Compound	Space group	Case	Theory	Remark	Result	experiment
NaY<sub>2</sub>FeO<sub>6</sub>	R-3, no. 148	+3% [0001] uniaxial strain	r2SCAN	-	mean transverse strain -0.226 %	-
HfNb2MoN4	P2/m	+1% biaxial strain in the (001) plane	optB88-vdW	-	density of states within about 0.2 eV of the Fermi level 0.288 states/eV per atom	-
HfZrNb<sub>2</sub>O<sub>8</sub>	I-4, no. 82	-	LDA	doubtful	density of states within about 0.4 eV of the Fermi level 0.613 states/eV per atom	-
LaBiTi<sub>2</sub>O<sub>6</sub>	R32, no. 155	-	MACE-MPA-0 (machine-learned potential)	-	formation energy -2.77 eV/atom	-
rock-salt tantalum nitride	-	-	PBEsol	-	formation energy -1.04 eV/atom	TaN (phase not stated): formation enthalpy = -250.8 kJ/mol (298.15 K)
LaGa2N3	P-3m1	-	PET-OMat-S (machine-learned potential)	-	volume 12.4 Å³/atom	-
KHgSb	P6<sub>3</sub>/mmc, no. 194	-1.5% [1-100] uniaxial strain	PBEsol	-	lattice constant a 4.758 Å; lattice constant c 10.18 Å; density 5.946 g/cm³; mean distance to the nearest neighbour 3.081 Å; shortest distance from Sb to its first shell of neighbours 2.762 Å; longest distance from Sb to its first shell of neighbours 2.766 Å	unstrained KHgSb (P63/mmc): a = 4.78, c = 10.22 Å (powder diffraction)
CrMn3Te4	C2/m	-	PBE	-	density of states at the Fermi level 0.464 states/eV per atom; spin polarisation near the Fermi level -68.23 %; largest spin moment on one atom 3.943 μB	-
Fe<sub>2</sub>Co<sub>3</sub>Ni<sub>3</sub>	P-4m2, no. 115	-	RPBE	-	theoretical band gap 0.00 eV	-
NaAuC<sub>2</sub>N<sub>2</sub>	R-3, no. 148	-	PBE	-	mean electron effective mass 0.31 m_e	-
stishovite (silica)	P4<sub>2</sub>/mnm, no. 136	under an applied pressure of 6 GPa	HSE06@PBE	-	theoretical band gap 7.87 eV	SiO2 (P42/mnm) at ambient pressure: optical gap = 8.75 eV (single crystal, 290 K, optical absorption threshold)
CuAl	Pm-3m	-	PBEsol	-	density of states within about 0.2 eV of the Fermi level 0.322 states/eV per atom; mean Fermi velocity 8.946 10⁵ m/s; elastic constant C11 114.3 GPa; elastic constant C12 135.1 GPa; elastic constant C44 52.54 GPa	-
RbLiTa<sub>2</sub>O<sub>6</sub>	Fm-3m, no. 225	-	PBE	-	mean electron effective mass 0.40 m_e	-
YLuO<sub>3</sub>	P3m1, no. 156	-	revTPSS	-	formation energy -3.62 eV/atom	-
AlGaBi<sub>2</sub>	P3m1, no. 156	-	PBEsol	doubtful: it includes the strain energy of another functional's geometry	formation energy 0.10 eV/atom	-
ZrO<sub>2</sub> (zirconia)	Pbca, no. 61	-	PBEsol	-	theoretical smallest direct gap 3.790 eV	ZrO2 (monoclinic, P21/c): smallest direct gap = 5.3 eV (electron energy loss spectroscopy)
Ge9Si	R3m	-1.2% biaxial strain in the (0001) plane	LDA	-	energy relative to the unstrained cell 3.920 meV/atom; mean in-plane stress, positive in tension -2.309 GPa	-
Sb<sub>2</sub>FeGaO<sub>6</sub>	R3, no. 146	-3% biaxial strain in (0001), no Poisson relaxation	PBEsol	doubtful: the k-points may have missed a band edge, or a crossing of bands	hole mass (harmonic mean over directions) 2.388 m_e	-
PbSe (lead selenide)	-	nanosheet, biaxially strained in plane by +2.4%	GFN1-xTB (tight binding)	without LO-TO splitting	highest zone-center phonon frequency 202 cm-1	-
Cr2MnAl3O9	P21	-	PBE+U	-	volume 10.6 Å³/atom	-
SnSi2Ge3	P3m1	-	GFN1-xTB (tight binding)	-	shear modulus (Hill average) 30.85 GPa; Young's modulus (Hill average) 80.51 GPa; elastic constant C11 111.8 GPa; elastic constant C12 47.09 GPa; elastic constant C13 43.41 GPa; elastic constant C33 128.9 GPa	-
VSnS<sub>3</sub>Se	P3m1, no. 156	-	PBE+D3(BJ)	-	density 4.708 g/cm³; mean distance to the nearest neighbour 2.501 Å; lattice constant a 3.522 Å; lattice constant c 11.32 Å; mean distance from the V site to its 6 nearest neighbours 2.422 Å	-
hexagonal sodium antimonide	-	-	PBEsol	-	volume 28.8 Å³/atom	volume = 29.48 Å³/atom (diffraction)
FeB-type titanium monosilicide	Pnma, no. 62	[001] axis strained by +3%, remaining dimensions unchanged	PET-OMat-S (machine-learned potential)	-	energy relative to the unstrained cell 11.64 meV/atom; uniaxial stress, positive in tension 8.012 GPa	-